When FrIn(SO<sub>4</sub>)<sub>2</sub> (C2/m) is calculated with r2SCAN, the calculated least direct gap is 4.84 eV, the calculated band gap with spin-orbit coupling is 4.77 eV and the calculated least direct gap with spin-orbit coupling is 4.84 eV.

We ran GW (G0W0 from r2SCAN) on Lu<sub>2</sub>Zr<sub>2</sub>O<sub>7</sub> (C2/m) and found that its calculated least direct gap is 6.52 eV, its quasiparticle weight at valence top is 0.77, its quasiparticle weight at conduction bottom is 0.85, its calculated band gap with spin-orbit coupling is 6.14 eV and its calculated least direct gap with spin-orbit coupling is 6.40 eV.

We ran HSE06 on C<sub>2</sub>H<sub>12</sub>CuN<sub>8</sub>O<sub>8</sub> (C2/c) and found that its calculated least direct gap is 3.08 eV.

When wolframite-type ScTaO<sub>4</sub> (P2/c) is calculated with GW (G0W0 from r2SCAN), the calculated least direct gap is 6.35 eV, the quasiparticle weight at valence top is 0.76, the quasiparticle weight at conduction bottom is 0.80, the calculated band gap with spin-orbit coupling is 6.34 eV and the calculated least direct gap with spin-orbit coupling is 6.34 eV.

We ran r2SCAN+rVV10 on FrBiCl14 (P1) and found that its calculated least direct gap is 2.59 eV, its calculated band gap with spin-orbit coupling is 2.50 eV and its calculated least direct gap with spin-orbit coupling is 2.53 eV.

When Tl8NpSe6 (R-3) is calculated with r2SCAN+rVV10, the calculated least direct gap is 1.03 eV and the calculated band gap with spin-orbit coupling is 0.98 eV.

When Rb2NaTl3Cl6 (C2/m) is calculated with HSE06, the calculated least direct gap is 4.50 eV, the calculated band gap with spin-orbit coupling is 4.31 eV and the calculated least direct gap with spin-orbit coupling is 4.33 eV.

When CaPa(PO<sub>4</sub>)<sub>2</sub> (P-1) is calculated with r2SCAN, the calculated least direct gap is 0.86 eV and the calculated band gap with spin-orbit coupling is 0.72 eV.

When ScInCrCl6 (C2) is calculated with HSE06, the calculated least direct gap is 3.13 eV.

When NaTl<sub>3</sub>Th<sub>2</sub>Te<sub>6</sub> (C2/m) is calculated with r2SCAN+rVV10, the calculated least direct gap is 1.67 eV and the calculated band gap with spin-orbit coupling is 1.33 eV.

We ran r2SCAN+U on CoMn<sub>2</sub>Fe<sub>3</sub>(PO<sub>4</sub>)<sub>6</sub> (P1) and found that its calculated least direct gap is 0.96 eV.

We ran r2SCAN+rVV10 on FrBiTe2 (R-3m) and found that its calculated least direct gap is 1.57 eV, its calculated band gap with spin-orbit coupling is 0.63 eV and its calculated least direct gap with spin-orbit coupling is 0.80 eV.

We ran HSE06 on Rb<sub>3</sub>CuHg<sub>2</sub>Cl<sub>8</sub> (P-3m1) and found that its calculated least direct gap is 1.67 eV, its calculated band gap with spin-orbit coupling is 1.64 eV and its calculated least direct gap with spin-orbit coupling is 1.64 eV.

We ran HSE06 on BaFe(PO<sub>4</sub>)F<sub>2</sub> (P2<sub>1</sub>/c) and found that its calculated least direct gap is 3.67 eV.

When NaTi<sub>2</sub>(PO<sub>4</sub>)<sub>3</sub> (R-3c) is calculated with HSE06, the calculated least direct gap is 4.32 eV and the calculated band gap with spin-orbit coupling is 4.27 eV.

When Mg<sub>5</sub>MnS<sub>6</sub> (C2/m) is calculated with r2SCAN, the calculated least direct gap is 2.79 eV.

We ran HSE06 on BaPdMoO<sub>6</sub> (P312) and found that its calculated least direct gap is 2.89 eV and its calculated band gap with spin-orbit coupling is 2.80 eV.

When YbAl<sub>3</sub>AmO<sub>7</sub> (Cmm2) is calculated with HSE06, the calculated least direct gap is 0.15 eV.

When C9H4Br3N (P21/c) is calculated with HSE06, the calculated least direct gap is 3.61 eV and the calculated band gap with spin-orbit coupling is 3.61 eV.

We ran HSE06 on orthorhombic Bi<sub>4</sub>Ti<sub>3</sub>O<sub>12</sub> (Aea2) and found that its calculated least direct gap is 4.04 eV, its calculated band gap with spin-orbit coupling is 3.45 eV and its calculated least direct gap with spin-orbit coupling is 3.62 eV. Measurements on Bi4Ti3O12 (Aea2) find a band gap of 3.33 eV (orthorhombic layered perovskite (Aurivillius), powder, UV-vis diffuse reflectance spectroscopy).

When SbNSe (P21/c) is calculated with r2SCAN+rVV10, the calculated least direct gap is 1.69 eV and the calculated band gap with spin-orbit coupling is 1.30 eV.

When In3GaSb4 (P-43m) is calculated with HSE06, the calculated least direct gap is 0.40 eV, the calculated band gap with spin-orbit coupling is 0.15 eV and the calculated least direct gap with spin-orbit coupling is 0.15 eV.

When CrMoO<sub>4</sub> (C2/c) is calculated with HSE06, the calculated least direct gap is 2.17 eV.

We ran HSE06 on Sr<sub>2</sub>PaS<sub>4</sub> (Pbam) and found that its calculated least direct gap is 2.17 eV.